Simulation summary

HfZrSe4(010) slab (space group P2_1/m), t_film = 4.0 Å / r2SCAN / ionisation energy: 6.24 eV
ThFe2CSi(100) slab (space group Cmcm), t_film = 3.9 Å / r2SCAN+rVV10 / electron work function: 4.06 eV
CuAu-ordered AlGaN2 / WC / frequency of the highest optical mode at Γ in the computed cell: 699.7 cm⁻¹ / enthalpy of mixing ΔH_mix from the F-43m end members GaN and AlN: 1.204 meV per atom
monoclinic CoGe(010) slab, t_film = 9.3 Å / LDA / theoretical band-gap energy: 0.00 eV [measured: bulk CoGe (P213): band gap = 0 eV (metallic, no gap)]
KRb3Ni2O4 (space group Amm2) / r2SCAN / largest single-site spin moment (m_max): 1.280 Bohr magnetons
Hf3C2N (space group I4/mmm) / LDA / D(E) averaged from about 0.4 eV below to about 0.4 eV above EF: 0.205 states/eV per atom
S (space group Pbam) / r2SCAN+D3(BJ) / D(E) averaged from about 0.4 eV below to about 0.4 eV above EF: 0.414 states/eV per atom
Li8Se3SO16 (space group P1) / PBEsol / formation energy per atom: -1.62 eV/atom
W2Ni3Si (space group P63/mmc), (10-10) surface, 12.3 Å film / PBE / E_surf: 2.86 J/m²
orthorhombic BiVO4, neutral Va_O center (2-fold site), pure-element reservoirs, 48-atom supercell / PBE / defect formation energy: 4.21 eV
AlSb (space group F-43m) / PBE / lattice parameter a: 6.232 angstrom [measured: a = 6.13 Å (zincblende, 293 K)]
Al6AsP2Sb3 (space group P31m) / PBE / G_VRH: 33.93 GPa / Hill-averaged Young's modulus: 85.53 GPa / frequency of the highest optical mode at Γ in the computed cell: 395.6 cm⁻¹ / enthalpy of mixing ΔH_mix from the P3m1 end members Al2AsSb and Al2PSb: -1.086 meV per atom